Computed values

According to DFT-PBEsol, B1 YN (+0.8% biaxial strain in the (001) plane) (remark: doubtful: the gap is so narrow that the bands may be crossed or inverted) has a calculated lowest direct band-gap energy E_dir of 0.450 eV. In experiments on unstrained YN (Fm-3m), the smallest direct gap is 1.45 eV (powder, optical absorption edge).
According to SCAN, monoclinic Cd₃AlGaSnO₈ in Cm, #8 (+1% biaxial strain in the (010) plane) has a calculated lowest direct band-gap energy E_dir of 0.962 eV.
At the PET-OMat-S (machine-learned potential) level, trigonal YScAlN₃ in P3m1, #156 shows a second-order elastic constant C44 of 109.3 GPa.
According to DFT-PBEsol, monoclinic TiHf₂NbC₄ in C2/m, #12 has an atomic volume of 11.3 Å^3/atom.
According to DFT-r2SCAN, TaNSe in P21/c (+1.6% uniaxial strain along [010]) has a unit cell dimension a of 5.426 angstrom, a b lattice parameter of 5.824 angstrom, a lattice parameter c of 5.635 angstrom, a calculated density of 10.32 g/cm^3, an average nearest-neighbor distance of 2.241 angstrom and a minimum first-shell coordination distance d_min of Se of 2.629 angstrom.
At the DFT-PBE level, InGaAsSb in R3m (at 6 GPa) (remark: doubtful: the gap is so narrow that the bands may be crossed or inverted) shows a calculated lowest direct band-gap energy E_dir of 0.073 eV.
According to DFT-r2SCAN, tetragonal gamma-LiAlO₂ (-0.8% biaxial strain in the (001) plane) has a hole effective mass mh* harmonically averaged over directions of 2.530 mₑ.
At the DFT-PBEsol level, cubic AgCuAuSn in F4̄3m, #216 shows a unit cell dimension a of 6.481 angstrom, a calculated density of 11.88 g/cm^3 and an average nearest-neighbor distance of 2.807 angstrom.
At the PBE+D3(BJ) level, Sn2ZrS6 in P-3m1 shows a calculated density of 4.320 g/cm^3, an average nearest-neighbor distance of 2.573 angstrom, a unit cell dimension a of 3.656 angstrom, a lattice parameter c of 17.30 angstrom and a mean Zr-site bond distance (CN = 6) of 2.562 angstrom.
According to DFT-PBE, orthorhombic LuCu₆Al₆ in Immm, #71 has an electronic density of states near the Fermi level (within about 0.4 eV) of 0.280 states/eV per atom.
According to AM05, tetragonal Pb₂ZrTiO₆ in P4/mmm, #123 (started as Cmmm) has a relative total energy (P4/mmm phase taken as zero) of 0.00 meV/atom.
According to DFT-PBE, tetragonal PbTi₂SnSe₆ in P4/mmm, #123 has a calculated density of 5.945 g/cm^3, an average nearest-neighbor distance of 2.703 angstrom, a unit cell dimension a of 5.002 angstrom, a lattice parameter c of 9.996 angstrom and a mean Se-site bond distance (CN = 2) of 2.501 angstrom.
According to DFT-PBE, cubic perovskite CaZrO₃ has an atomic volume of 14.1 Å^3/atom. Experimentally, it has a volume of 12.99 Å³/atom (diffraction).
According to PBE+D3(BJ), rhombohedral InS in R3m, #160 has an atomic volume of 26.2 Å^3/atom. When InS (Pnnm) is measured, the volume is 23.29 Å³/atom (diffraction).
According to DFT (LDA), CuAu-I AlGaAs₂ has a hole effective mass mh* harmonically averaged over directions of 0.153 mₑ.
According to DFT-PBEsol, L10 MnGa in P4/mmm, #123 (spins alternating (110) planes) has an electronic density of states near the Fermi level (within about 0.4 eV) of 0.739 states/eV per atom, a highest spin moment of any atom of 2.704 μB and an energy relative to the FM-initialized state of 109.6 meV per Mn atom.
According to DFT-PBE, hexagonal CaAgGe in P6̄2m, #189 (+1% biaxial strain in the (0001) plane) has an electronic density of states near the Fermi level (within about 0.2 eV) of 0.602 states/eV per atom, an energy difference ΔE with respect to the unstrained lattice of 1.216 meV/atom and an average of the two in-plane principal stresses (tension taken as positive) of 0.860 GPa.
According to r²SCAN+D3(BJ)-ATM, hexagonal DyZnTl in P6₃/mmc, #194 (on the lattice of LaZnTl) has a magnetic moment of 1.62 μB/atom.
According to LAK, orthorhombic TaZr₂NbSi₄ in Pmmm, #47 (remark: doubtful: it includes the strain energy of another functional's geometry) has a ΔEf of -0.29 eV/atom.
At the DFT-PBEsol level, orthorhombic TiNiSi₂ in Pmn2₁, #31 (+1.6% biaxial strain in the (001) plane, other dimensions held) shows an average nearest-neighbor distance of 2.424 angstrom, a minimum first-shell coordination distance d_min of Ni of 2.376 angstrom and a maximum first-shell bond length around nickel of 2.539 angstrom.
At the DFT-PBEsol level, MoAlGe in P3212 (+1.2% biaxial strain in the (0001) plane) shows a unit cell dimension a of 4.862 angstrom, a lattice parameter c of 6.631 angstrom, a calculated density of 7.178 g/cm^3, an average nearest-neighbor distance of 2.614 angstrom, a minimum first-shell coordination distance d_min of Ge of 2.612 angstrom and a maximum first-shell bond length around germanium of 2.819 angstrom.
According to BLYP, 2H-AlP (remark: without LO-TO splitting) has a highest optical phonon frequency at Γ of 412 cm⁻¹.
According to DFT-PBE, Al2PAs in P-4m2 (+2% uniaxial strain along [110], other dimensions held) has a calculated band-gap energy of 1.46 eV.
According to rigid-ion Morse (force field), trigonal GeTi₃O₈ in P312, #149 (-3% uniaxial strain along [0001]) (remark: doubtful) has an atomic volume of 22.4 Å^3/atom.